{"formula": "Rb5PI2", "sg": "P4/mmm", "case": "at 0.5 GPa", "xc": "PBE+D3(BJ)", "volume change [%]": -6.641}
{"formula": "rutile TiO2", "sg": "P42/mnm", "case": "+1.2% biaxial strain in the (001) plane", "xc": "LDA", "V/N [Å³/atom]": 10, "experiment": "unstrained TiO2 (P42/mnm): volume 10.38 Å³/atom (diffraction)"}
{"formula": "orthorhombic ZnSnN2", "sg": "Pna21", "xc": "r2SCAN", "a-axis lattice constant [Å]": 5.854, "b-axis lattice constant [Å]": 6.738, "length of lattice vector c [Å]": 5.480, "crystal density [g cm⁻³]": 6.518, "mean distance to the closest neighbouring atom [Å]": 2.051, "experiment": "ZnSnN2 (Pna21): a = 5.954 Å (film, synchrotron XRD, on the paper's own axes)"}
{"formula": "PbSnO2", "case": "sheet, +1% biaxial strain in its plane", "xc": "LAK", "remark": "doubtful", "VBM depth below vacuum [eV]": 5.9}
{"formula": "hexagonal MnMoCN", "sg": "P-6m2", "xc": "PBE", "magnetic moment per atom [μ_B/atom]": 0.6}
{"formula": "rhombohedral lithium bismuth telluride (Li3BiTe3)", "sg": "R3c", "xc": "PET-MAD-S 1.6+D3(BJ) (machine-learned potential)", "second-order elastic constant C44 [GPa]": 9.04}
{"formula": "Sc2InAlN4", "sg": "C2/m", "case": "+2.4% uniaxial strain along [100]", "xc": "PBE", "V/N [Å³/atom]": 11}
{"formula": "CuPt-ordered Ga2AsSb", "xc": "PBE", "V/N [Å³/atom]": 27}
{"formula": "CuAu-ordered InGaP2", "sg": "P-4m2", "xc": "r2SCAN+rVV10", "computed direct band gap [eV]": 1.411, "experiment": "Ga0.5In0.5P (alloy, F-43m): band gap 1.9 eV (298 K, direct, random alloy (disordered Ga/In))"}
{"formula": "hexagonal Hf-Mn-Sn compound HfMn6Sn6", "sg": "P6/mmm", "case": "-1.5% biaxial strain in the (0001) plane", "xc": "WC", "computed energy band gap [eV]": 0.0}
{"formula": "δ-TiCu", "case": "+3.6% uniaxial strain along [100]", "xc": "PET-OMat-S (machine-learned potential)", "V/N [Å³/atom]": 14, "experiment": "unstrained TiCu (P4/mmm): volume 14.08 Å³/atom (diffraction)"}
{"formula": "tetragonal CdZn3S2Te2", "sg": "P-4m2", "case": "+0.8% biaxial strain in the (001) plane", "xc": "PBE", "remark": "doubtful", "mh* (harmonic average over directions) [m_0]": 0.218}
{"formula": "trigonal InGaSSe", "sg": "P3m1", "case": "+1.2% biaxial strain in the (0001) plane", "xc": "PBE+D3(BJ)", "strain energy per atom [meV/atom]": 2.148, "mean biaxial stress (tension positive) [GPa]": 1.113}
{"formula": "tetragonal strontium lanthanum gallium oxide (SrLaGaO4)", "sg": "I4mm", "xc": "PBEsol", "crystal density [g cm⁻³]": 6.493, "mean distance to the closest neighbouring atom [Å]": 2.104, "a-axis lattice constant [Å]": 3.841, "length of lattice vector c [Å]": 12.49, "avg. NN distance at the Ga site (6 neighbors) [Å]": 1.981, "experiment": "SrLaGaO4 (K2NiF4 type, I4/mmm): density 6.388 g/cm³"}
{"formula": "PbCdF4", "sg": "P4/mmm", "xc": "HSE06@PBE", "computed direct band gap [eV]": 5.075}
{"formula": "trigonal InGaPAs", "sg": "P3m1", "xc": "PBE", "computed direct band gap [eV]": 0.386}
{"formula": "rhombohedral W-Cu compound WCu", "sg": "R-3m", "xc": "PBEsol", "V/N [Å³/atom]": 14}
{"formula": "rhombohedral thallium bismuth sulfide (TlBiS2)", "sg": "R-3m", "xc": "SevenNet-l3i5 (machine-learned potential)", "remark": "without LO-TO splitting", "top zone-centre optical mode [cm⁻¹]": 225}
{"formula": "orthorhombic Co-Au-Sn compound CoAuSn8", "sg": "C222", "xc": "LDA", "electronic DOS in a window of about ±0.2 eV centered on the Fermi energy [states/eV per atom]": 0.377}
{"formula": "tetragonal potassium niobium oxide (KNbO3)", "sg": "P4mm", "case": "-1% uniaxial strain along [100]", "xc": "PBEsol", "V/N [Å³/atom]": 13, "experiment": "unstrained KNbO3 (P4mm): volume 12.98 Å³/atom (diffraction)"}
{"formula": "trigonal CdSiSbCl", "sg": "P3m1", "xc": "rev-vdW-DF2", "formation energy per atom [eV per atom]": 0.0}
{"formula": "La2S2Te", "sg": "I4/mmm", "case": "at 6 GPa", "xc": "GW (G0W0@PBE)", "computed energy band gap [eV]": 1.4}
{"formula": "tetragonal rubidium iron germanide (Rb3Fe4Ge16)", "sg": "I4/mmm", "xc": "PBE", "maximum atom-resolved spin moment [μ_B]": 0.920}
{"formula": "gray antimony (Sb)", "case": "-1.2% biaxial strain in the (0001) plane", "xc": "r2SCAN", "remark": "doubtful: the k-mesh, or the interpolation on it, may be too coarse", "electronic DOS in a window of about ±0.2 eV centered on the Fermi energy [states/eV per atom]": 0.083}
{"formula": "rhombohedral barium strontium titanium oxide (BaSrTi2O6)", "sg": "R3m", "case": "-2.4% biaxial strain in the (0001) plane, other dimensions held", "xc": "PBE", "remark": "doubtful", "mh* (harmonic average over directions) [m_0]": 1.242}
{"formula": "cubic SrTiO3", "sg": "Pm-3m", "case": "-1.2% uniaxial strain along [111]", "xc": "GW (G0W0@PBEsol)", "computed energy band gap [eV]": 3.4, "experiment": "unstrained SrTiO3 (cubic perovskite, Pm-3m): band gap 3.25 eV"}
{"formula": "CdZnW2O8", "sg": "P2", "case": "-3% uniaxial strain along [010]", "xc": "LDA", "V/N [Å³/atom]": 11}
{"formula": "tetragonal Ba2Ti2Co2As4O", "sg": "I4/mmm", "xc": "PBE", "magnetic moment per atom [μ_B/atom]": 0.1}
{"formula": "rhombohedral cobalt oxide (CoO)", "sg": "R3m", "xc": "WC", "maximum atom-resolved spin moment [μ_B]": 1.996, "experiment": "CoO (NaCl type, Fm-3m): ordered moment 3.8 μB (for Co, extrapolated to 0 K)"}
{"formula": "rhombohedral InGaAsSb", "sg": "R3m", "case": "+1.5% biaxial strain in the (0001) plane", "xc": "LDA", "electronic DOS in a window of about ±0.2 eV centered on the Fermi energy [states/eV per atom]": 0.104, "strain energy per atom [meV/atom]": 3.682, "mean biaxial stress (tension positive) [GPa]": 1.463}
{"formula": "FeNi", "sg": "R-3m", "xc": "PBEsol", "formation energy per atom [eV per atom]": 0.0}
{"formula": "La2FeAlO6", "sg": "P4/mmm", "xc": "PBEsol", "remark": "doubtful", "magnetic moment per atom [μ_B/atom]": 0.2}